First-principles data

hexagonal potassium antimonide by optB88-vdW (remark: without LO-TO splitting) → highest Γ-point phonon frequency 134 1/cm
Mn-Fe-Co compound MnFe4Co2 (Fmm2, No. 42) by MEAM (force field) (remark: without LO-TO splitting) → highest Γ-point phonon frequency 302 1/cm
Zn2SSe (Pmn21, No. 31) by r2SCAN (remark: without LO-TO splitting) → highest Γ-point phonon frequency 319 1/cm
silicon diselenide (P3121, No. 152), +1% biaxial strain in the (0001) plane by PBEsol (remark: without LO-TO splitting) → highest Γ-point phonon frequency 428 1/cm; vs measured: unstrained SiSe2 (bulk chain structure of edge-sharing tetrahedra, Ibam): highest zone-centre phonon 515 cm⁻¹ (Raman)
L10 NiFe (P4/mmm, No. 123), +1.5% biaxial strain in the (100) plane by EAM (force field) (remark: without LO-TO splitting) → highest Γ-point phonon frequency 280 1/cm
Y4As2Se3 (P-6m2) by PET-MAD-S 1.6+D3(BJ) (machine-learned potential) (remark: without LO-TO splitting) → highest Γ-point phonon frequency 246 1/cm
Mg6P3As (R-3m, No. 166) by PBEsol (remark: without LO-TO splitting) → highest Γ-point phonon frequency 377 1/cm
CdHgSe2 (P3m1), +2.4% uniaxial strain along [1-100], other dimensions held by optB88-vdW (remark: without LO-TO splitting) → highest Γ-point phonon frequency 166 1/cm
HfTiSSe3 (P3m1, No. 156) by PBE+D3(BJ) (remark: without LO-TO splitting) → highest Γ-point phonon frequency 324 1/cm
TaWCrC (P-3m1) by PET-OMat-S (machine-learned potential) (remark: without LO-TO splitting) → highest Γ-point phonon frequency 656 1/cm
barium carbonate (R3m, No. 160) by r2SCAN (remark: without LO-TO splitting) → highest Γ-point phonon frequency 1412 1/cm; vs measured: BaCO3 (Pnma): highest zone-centre phonon 1520 cm⁻¹ (unpolarised Raman)
gallium antimonide, -0.8% uniaxial strain along [001] by PBE+D3 (remark: without LO-TO splitting) → highest Γ-point phonon frequency 216 1/cm; vs measured: GaSb (F-43m): highest zone-centre phonon 226 cm⁻¹ (by Raman scattering, on a bulk sample)
beryllium fluoride (Fm-3m, No. 225) by PBE (remark: without LO-TO splitting) → highest Γ-point phonon frequency 462 1/cm
GaAl2P2As (Imm2, No. 44), +4.5% shear strain between [001] and [100] by GFN1-xTB (tight binding) (remark: without LO-TO splitting) → highest Γ-point phonon frequency 401 1/cm
SnGe (tin germanide) (F-43m, No. 216) by RPBE (remark: without LO-TO splitting) → highest Γ-point phonon frequency 212 1/cm
hcp zirconium by PET-OMat-S (machine-learned potential) (remark: without LO-TO splitting) → highest Γ-point phonon frequency 137 1/cm
SrBaNb2O6 (P4/mmm) by MACE-MPA-0 (machine-learned potential) (remark: without LO-TO splitting) → highest Γ-point phonon frequency 576 1/cm
Rh-Co-Cu-Al compound RhCo2CuAl2 (P-4m2, No. 115) by PET-OMat-S (machine-learned potential) (remark: without LO-TO splitting) → highest Γ-point phonon frequency 380 1/cm
Cd2SeS (P-4m2, No. 115), -1% uniaxial strain along [100] by Stillinger-Weber (force field) (remark: without LO-TO splitting) → highest Γ-point phonon frequency 369 1/cm
boron thiophosphate (I222, No. 23) by PBEsol+D3(BJ) (remark: doubtful: it relaxed to a cell whose proportions differ from the given one's by over 8%; without LO-TO splitting) → highest Γ-point phonon frequency 737 1/cm
CdAl2SnO6 (cadmium aluminum tin oxide) (P-3m1, No. 164), +0.75% biaxial strain in the (0001) plane by r2SCAN+D3(BJ) (remark: without LO-TO splitting) → highest Γ-point phonon frequency 916 1/cm
silicon, two-dimensional crystal by GFN1-xTB (tight binding) (remark: without LO-TO splitting) → highest Γ-point phonon frequency 584 1/cm
Sc4AlN5 (C2/m) by PBE (remark: without LO-TO splitting) → highest Γ-point phonon frequency 639 1/cm
In2GaAlAs4 (indium gallium aluminum arsenide) (P-4m2, No. 115) by SevenNet-l3i5 (machine-learned potential) (remark: without LO-TO splitting) → highest Γ-point phonon frequency 337 1/cm
CdPbTe2 (cadmium lead telluride) (P3m1, No. 156) by PBEsol (remark: without LO-TO splitting) → highest Γ-point phonon frequency 145 1/cm
Ca2BiTaO6 (calcium bismuth tantalum oxide) (P4/mmm, No. 123) by MACE-MPA-0 (machine-learned potential) (remark: without LO-TO splitting) → highest Γ-point phonon frequency 790 1/cm
YIn2AlO6 (yttrium indium aluminum oxide) (R3, No. 146), on the lattice of ScIn2AlO6 by PBEsol (remark: without LO-TO splitting) → highest Γ-point phonon frequency 689 1/cm
manganese(II) sulfide (P63/mmc, No. 194) by LDA (remark: not the ground state; without LO-TO splitting) → highest Γ-point phonon frequency 362 1/cm; vs measured: MnS (rock salt, Fm-3m): highest zone-centre phonon 185 cm⁻¹ (infrared reflectance)
Ti-Mo compound TiMo (Cmmm, No. 65), -0.5% uniaxial strain along [010] by PBE (remark: without LO-TO splitting) → highest Γ-point phonon frequency 230 1/cm
HfSi7C8 (R3m, No. 160) by MACE-MPA-0 (machine-learned potential) (remark: without LO-TO splitting) → highest Γ-point phonon frequency 856 1/cm
ZrGa2-type TiAl2, +2.25% uniaxial strain along [001] by PET-OMat-S (machine-learned potential) (remark: without LO-TO splitting) → highest Γ-point phonon frequency 339 1/cm
TiNb2TaC4 (titanium niobium tantalum carbide) (P2/m, No. 10) by PET-MAD-S 1.6 (machine-learned potential) (remark: without LO-TO splitting) → highest Γ-point phonon frequency 655 1/cm